First-principles data

formula, symmetry, experimental value, method, remark, result
ordered CdSe0.25S0.75, #160, -, HSE06, -, "300 K lattice thermal conductivity (LTC) along a from the Peierls–Boltzmann equation using HSE06 10.19 W/m·K; HSE06 phonon thermal conductivity in the b direction at 300 K from Boltzmann transport theory 10.19 W/m·K; BTE-predicted c-direction phonon thermal conductivity κph at 300 K in HSE06 9.33 W/m·K; phonon mean free path at 50% cumulative lattice thermal conductivity at 300 K (BTE, HSE06) 215.9 nm; average isotopically pure lattice thermal conductivity at 300 K (BTE, HSE06) 10.18 W/m·K; 4-phonon to total scattering rate ratio τ_4ph⁻¹/τ_tot⁻¹ for heat-carrying modes at 300 K (HSE06) 31.7 %"
orthorhombic ZnSnN2, #33, -, HSE06, -, "300 K lattice thermal conductivity (LTC) along a from the Peierls–Boltzmann equation using HSE06 45.68 W/m·K; HSE06 phonon thermal conductivity in the b direction at 300 K from Boltzmann transport theory 44.26 W/m·K; BTE-predicted c-direction phonon thermal conductivity κph at 300 K in HSE06 47.87 W/m·K; phonon mean free path at 50% cumulative lattice thermal conductivity at 300 K (BTE, HSE06) 262.7 nm; average isotopically pure lattice thermal conductivity at 300 K (BTE, HSE06) 52.87 W/m·K; fraction of the scattering of heat-carrying phonons arising from four-phonon (4ph) processes in an HSE06 Boltzmann transport calculation at 300 K 4.8 %"
Li3TaO4, P2/c, -, HSE06, -, "300 K lattice thermal conductivity (LTC) along a from the Peierls–Boltzmann equation using HSE06 2.04 W/m·K; HSE06 phonon thermal conductivity in the b direction at 300 K from Boltzmann transport theory 2.35 W/m·K; BTE-predicted c-direction phonon thermal conductivity κph at 300 K in HSE06 3.02 W/m·K; phonon mean free path at 50% cumulative lattice thermal conductivity at 300 K (BTE, HSE06) 25.1 nm; average isotopically pure lattice thermal conductivity at 300 K (BTE, HSE06) 2.50 W/m·K; fraction of the scattering of heat-carrying phonons arising from four-phonon (4ph) processes in an HSE06 Boltzmann transport calculation at 300 K 10.4 %"
ordered Mg0.5Cd0.25Zn0.25Se, #121, -, HSE06, -, "300 K lattice thermal conductivity (LTC) along a from the Peierls–Boltzmann equation using HSE06 8.54 W/m·K; HSE06 phonon thermal conductivity in the b direction at 300 K from Boltzmann transport theory 8.54 W/m·K; BTE-predicted c-direction phonon thermal conductivity κph at 300 K in HSE06 6.83 W/m·K; phonon mean free path at 50% cumulative lattice thermal conductivity at 300 K (BTE, HSE06) 118.5 nm; average isotopically pure lattice thermal conductivity at 300 K (BTE, HSE06) 8.29 W/m·K; fraction of the scattering of heat-carrying phonons arising from four-phonon (4ph) processes in an HSE06 Boltzmann transport calculation at 300 K 15.2 %"
ZnBeSe2, #122, -, HSE06, -, "300 K lattice thermal conductivity (LTC) along a from the Peierls–Boltzmann equation using HSE06 17.92 W/m·K; HSE06 phonon thermal conductivity in the b direction at 300 K from Boltzmann transport theory 17.92 W/m·K; BTE-predicted c-direction phonon thermal conductivity κph at 300 K in HSE06 18.18 W/m·K; phonon mean free path at 50% cumulative lattice thermal conductivity at 300 K (BTE, HSE06) 173.2 nm; average isotopically pure lattice thermal conductivity at 300 K (BTE, HSE06) 19.29 W/m·K; fraction of the scattering of heat-carrying phonons arising from four-phonon (4ph) processes in an HSE06 Boltzmann transport calculation at 300 K 7.8 %"
Y2ZrO5, Cmc21, -, HSE06, -, "300 K lattice thermal conductivity (LTC) along a from the Peierls–Boltzmann equation using HSE06 10.62 W/m·K; HSE06 phonon thermal conductivity in the b direction at 300 K from Boltzmann transport theory 7.71 W/m·K; BTE-predicted c-direction phonon thermal conductivity κph at 300 K in HSE06 10.52 W/m·K; phonon mean free path at 50% cumulative lattice thermal conductivity at 300 K (BTE, HSE06) 56.9 nm; average isotopically pure lattice thermal conductivity at 300 K (BTE, HSE06) 9.64 W/m·K; fraction of the scattering of heat-carrying phonons arising from four-phonon (4ph) processes in an HSE06 Boltzmann transport calculation at 300 K 8.6 %"
ordered In0.5GaAl0.5O3, #15, -, HSE06, -, "300 K lattice thermal conductivity (LTC) along a from the Peierls–Boltzmann equation using HSE06 9.84 W/m·K; HSE06 phonon thermal conductivity in the b direction at 300 K from Boltzmann transport theory 11.41 W/m·K; BTE-predicted c-direction phonon thermal conductivity κph at 300 K in HSE06 15.59 W/m·K; phonon mean free path at 50% cumulative lattice thermal conductivity at 300 K (BTE, HSE06) 109.5 nm; average isotopically pure lattice thermal conductivity at 300 K (BTE, HSE06) 12.41 W/m·K; fraction of the scattering of heat-carrying phonons arising from four-phonon (4ph) processes in an HSE06 Boltzmann transport calculation at 300 K 3.8 %"
ordered In0.5Ga0.5F3, #148, -, HSE06, -, "300 K lattice thermal conductivity (LTC) along a from the Peierls–Boltzmann equation using HSE06 3.56 W/m·K; HSE06 phonon thermal conductivity in the b direction at 300 K from Boltzmann transport theory 3.56 W/m·K; BTE-predicted c-direction phonon thermal conductivity κph at 300 K in HSE06 4.87 W/m·K; phonon mean free path at 50% cumulative lattice thermal conductivity at 300 K (BTE, HSE06) 12.1 nm; average isotopically pure lattice thermal conductivity at 300 K (BTE, HSE06) 4.00 W/m·K; fraction of the scattering of heat-carrying phonons arising from four-phonon (4ph) processes in an HSE06 Boltzmann transport calculation at 300 K 15.4 %"
Ni3TeO6, R3, -, HSE06, without scattering by spins, "300 K lattice thermal conductivity (LTC) along a from the Peierls–Boltzmann equation using HSE06 11.98 W/m·K; HSE06 phonon thermal conductivity in the b direction at 300 K from Boltzmann transport theory 11.98 W/m·K; BTE-predicted c-direction phonon thermal conductivity κph at 300 K in HSE06 11.82 W/m·K; average isotopically pure lattice thermal conductivity at 300 K (BTE, HSE06) 12.12 W/m·K; largest eigenvalue of the κl tensor at 300 K (HSE06 + BTE) 11.98 W/m·K"
CsYZnTe3, #63, -, HSE06, -, "300 K lattice thermal conductivity (LTC) along a from the Peierls–Boltzmann equation using HSE06 1.36 W/m·K; HSE06 phonon thermal conductivity in the b direction at 300 K from Boltzmann transport theory 0.32 W/m·K; BTE-predicted c-direction phonon thermal conductivity κph at 300 K in HSE06 0.83 W/m·K; phonon mean free path at 50% cumulative lattice thermal conductivity at 300 K (BTE, HSE06) 7.8 nm; average isotopically pure lattice thermal conductivity at 300 K (BTE, HSE06) 0.84 W/m·K; fraction of the scattering of heat-carrying phonons arising from four-phonon (4ph) processes in an HSE06 Boltzmann transport calculation at 300 K 16.0 %"
Ca2InSbN4, #31, -, HSE06, -, "300 K lattice thermal conductivity (LTC) along a from the Peierls–Boltzmann equation using HSE06 23.41 W/m·K; HSE06 phonon thermal conductivity in the b direction at 300 K from Boltzmann transport theory 12.55 W/m·K; BTE-predicted c-direction phonon thermal conductivity κph at 300 K in HSE06 19.53 W/m·K; phonon mean free path at 50% cumulative lattice thermal conductivity at 300 K (BTE, HSE06) 93.1 nm; average isotopically pure lattice thermal conductivity at 300 K (BTE, HSE06) 18.72 W/m·K; 4-phonon to total scattering rate ratio τ_4ph⁻¹/τ_tot⁻¹ for heat-carrying modes at 300 K (HSE06) 4.61 %"
Mg2B2O5, #2, -, HSE06, -, "300 K lattice thermal conductivity (LTC) along a from the Peierls–Boltzmann equation using HSE06 10.09 W/m·K; HSE06 phonon thermal conductivity in the b direction at 300 K from Boltzmann transport theory 9.09 W/m·K; BTE-predicted c-direction phonon thermal conductivity κph at 300 K in HSE06 8.95 W/m·K; phonon mean free path at 50% cumulative lattice thermal conductivity at 300 K (BTE, HSE06) 28.3 nm; average isotopically pure lattice thermal conductivity at 300 K (BTE, HSE06) 9.62 W/m·K; fraction of the scattering of heat-carrying phonons arising from four-phonon (4ph) processes in an HSE06 Boltzmann transport calculation at 300 K 9.1 %"
Na3Cu2FeO6, #12, -, HSE06, without scattering by spins, "300 K lattice thermal conductivity (LTC) along a from the Peierls–Boltzmann equation using HSE06 9.56 W/m·K; HSE06 phonon thermal conductivity in the b direction at 300 K from Boltzmann transport theory 15.33 W/m·K; BTE-predicted c-direction phonon thermal conductivity κph at 300 K in HSE06 8.92 W/m·K; average isotopically pure lattice thermal conductivity at 300 K (BTE, HSE06) 11.98 W/m·K; largest eigenvalue of the κl tensor at 300 K (HSE06 + BTE) 15.33 W/m·K"
CuHg2AlSe4, #82, -, HSE06, -, "300 K lattice thermal conductivity (LTC) along a from the Peierls–Boltzmann equation using HSE06 1.05 W/m·K; HSE06 phonon thermal conductivity in the b direction at 300 K from Boltzmann transport theory 1.05 W/m·K; BTE-predicted c-direction phonon thermal conductivity κph at 300 K in HSE06 1.09 W/m·K; phonon mean free path at 50% cumulative lattice thermal conductivity at 300 K (BTE, HSE06) 83.9 nm; average isotopically pure lattice thermal conductivity at 300 K (BTE, HSE06) 1.07 W/m·K; 4-phonon to total scattering rate ratio τ_4ph⁻¹/τ_tot⁻¹ for heat-carrying modes at 300 K (HSE06) 31 %"
chalcopyrite CuAlTe2, -, "thermal conductivity = 0.032 W/(cm K), or 3.2 W/(m K) (chalcopyrite)", HSE06, -, "300 K lattice thermal conductivity (LTC) along a from the Peierls–Boltzmann equation using HSE06 8.34 W/m·K; HSE06 phonon thermal conductivity in the b direction at 300 K from Boltzmann transport theory 8.34 W/m·K; BTE-predicted c-direction phonon thermal conductivity κph at 300 K in HSE06 8.49 W/m·K; phonon mean free path at 50% cumulative lattice thermal conductivity at 300 K (BTE, HSE06) 137.9 nm; average isotopically pure lattice thermal conductivity at 300 K (BTE, HSE06) 8.54 W/m·K; fraction of the scattering of heat-carrying phonons arising from four-phonon (4ph) processes in an HSE06 Boltzmann transport calculation at 300 K 16.0 %"
CdIn4Sb4S, R3m, -, HSE06, k-mesh untested, "300 K lattice thermal conductivity (LTC) along a from the Peierls–Boltzmann equation using HSE06 3.75 W/m·K; HSE06 phonon thermal conductivity in the b direction at 300 K from Boltzmann transport theory 3.75 W/m·K; BTE-predicted c-direction phonon thermal conductivity κph at 300 K in HSE06 3.42 W/m·K; average isotopically pure lattice thermal conductivity at 300 K (BTE, HSE06) 3.65 W/m·K; largest eigenvalue of the κl tensor at 300 K (HSE06 + BTE) 3.75 W/m·K"
byströmite (MgSb2O6), -, -, HSE06, -, "300 K lattice thermal conductivity (LTC) along a from the Peierls–Boltzmann equation using HSE06 26.98 W/m·K; HSE06 phonon thermal conductivity in the b direction at 300 K from Boltzmann transport theory 26.98 W/m·K; BTE-predicted c-direction phonon thermal conductivity κph at 300 K in HSE06 32.16 W/m·K; phonon mean free path at 50% cumulative lattice thermal conductivity at 300 K (BTE, HSE06) 105.1 nm; average isotopically pure lattice thermal conductivity at 300 K (BTE, HSE06) 29.18 W/m·K; fraction of the scattering of heat-carrying phonons arising from four-phonon (4ph) processes in an HSE06 Boltzmann transport calculation at 300 K 2.0 %"
Zn2GeSe4, #121, -, HSE06, -, "300 K lattice thermal conductivity (LTC) along a from the Peierls–Boltzmann equation using HSE06 5.44 W/m·K; HSE06 phonon thermal conductivity in the b direction at 300 K from Boltzmann transport theory 5.44 W/m·K; BTE-predicted c-direction phonon thermal conductivity κph at 300 K in HSE06 9.03 W/m·K; phonon mean free path at 50% cumulative lattice thermal conductivity at 300 K (BTE, HSE06) 87.5 nm; average isotopically pure lattice thermal conductivity at 300 K (BTE, HSE06) 6.82 W/m·K; fraction of the scattering of heat-carrying phonons arising from four-phonon (4ph) processes in an HSE06 Boltzmann transport calculation at 300 K 9.5 %"
LiGaO2, #33, "thermal conductivity = 17 W/(m K) (single crystal, 295 K, 3-omega)", HSE06, -, "300 K lattice thermal conductivity (LTC) along a from the Peierls–Boltzmann equation using HSE06 19.66 W/m·K; HSE06 phonon thermal conductivity in the b direction at 300 K from Boltzmann transport theory 18.18 W/m·K; BTE-predicted c-direction phonon thermal conductivity κph at 300 K in HSE06 20.90 W/m·K; phonon mean free path at 50% cumulative lattice thermal conductivity at 300 K (BTE, HSE06) 105.1 nm; average isotopically pure lattice thermal conductivity at 300 K (BTE, HSE06) 19.96 W/m·K; fraction of the scattering of heat-carrying phonons arising from four-phonon (4ph) processes in an HSE06 Boltzmann transport calculation at 300 K 3.5 %"
LuYO2(O2), #8, -, HSE06, -, "300 K lattice thermal conductivity (LTC) along a from the Peierls–Boltzmann equation using HSE06 16.31 W/m·K; HSE06 phonon thermal conductivity in the b direction at 300 K from Boltzmann transport theory 15.76 W/m·K; BTE-predicted c-direction phonon thermal conductivity κph at 300 K in HSE06 11.67 W/m·K; phonon mean free path at 50% cumulative lattice thermal conductivity at 300 K (BTE, HSE06) 53.7 nm; average isotopically pure lattice thermal conductivity at 300 K (BTE, HSE06) 14.59 W/m·K; fraction of the scattering of heat-carrying phonons arising from four-phonon (4ph) processes in an HSE06 Boltzmann transport calculation at 300 K 3.0 %"
LaCrSbO6, Cc, -, HSE06, without scattering by spins, "300 K lattice thermal conductivity (LTC) along a from the Peierls–Boltzmann equation using HSE06 4.62 W/m·K; HSE06 phonon thermal conductivity in the b direction at 300 K from Boltzmann transport theory 4.38 W/m·K; BTE-predicted c-direction phonon thermal conductivity κph at 300 K in HSE06 3.76 W/m·K; average isotopically pure lattice thermal conductivity at 300 K (BTE, HSE06) 4.26 W/m·K; largest eigenvalue of the κl tensor at 300 K (HSE06 + BTE) 4.62 W/m·K"
La3GaO6, #36, -, HSE06, -, "300 K lattice thermal conductivity (LTC) along a from the Peierls–Boltzmann equation using HSE06 2.59 W/m·K; HSE06 phonon thermal conductivity in the b direction at 300 K from Boltzmann transport theory 2.04 W/m·K; BTE-predicted c-direction phonon thermal conductivity κph at 300 K in HSE06 3.55 W/m·K; phonon mean free path at 50% cumulative lattice thermal conductivity at 300 K (BTE, HSE06) 36.5 nm; average isotopically pure lattice thermal conductivity at 300 K (BTE, HSE06) 2.73 W/m·K; fraction of the scattering of heat-carrying phonons arising from four-phonon (4ph) processes in an HSE06 Boltzmann transport calculation at 300 K 7.6 %"
Gd2H4S, R-3m, -, HSE06, without scattering by spins, "300 K lattice thermal conductivity (LTC) along a from the Peierls–Boltzmann equation using HSE06 17.65 W/m·K; HSE06 phonon thermal conductivity in the b direction at 300 K from Boltzmann transport theory 17.65 W/m·K; BTE-predicted c-direction phonon thermal conductivity κph at 300 K in HSE06 12.52 W/m·K; average isotopically pure lattice thermal conductivity at 300 K (BTE, HSE06) 16.71 W/m·K; largest eigenvalue of the κl tensor at 300 K (HSE06 + BTE) 17.65 W/m·K"
zinc blende MgO, -, "MgO (Fm-3m): thermal conductivity = 36 W/(m K) (filler material), thermal conductivity = 42 W/(m K) (ceramic, 293 K, commercial material)", HSE06, -, "300 K lattice thermal conductivity (LTC) along a from the Peierls–Boltzmann equation using HSE06 122.92 W/m·K; HSE06 phonon thermal conductivity in the b direction at 300 K from Boltzmann transport theory 122.92 W/m·K; BTE-predicted c-direction phonon thermal conductivity κph at 300 K in HSE06 122.92 W/m·K; phonon mean free path at 50% cumulative lattice thermal conductivity at 300 K (BTE, HSE06) 63.7 nm; average isotopically pure lattice thermal conductivity at 300 K (BTE, HSE06) 138.42 W/m·K; fraction of the scattering of heat-carrying phonons arising from four-phonon (4ph) processes in an HSE06 Boltzmann transport calculation at 300 K 4.0 %"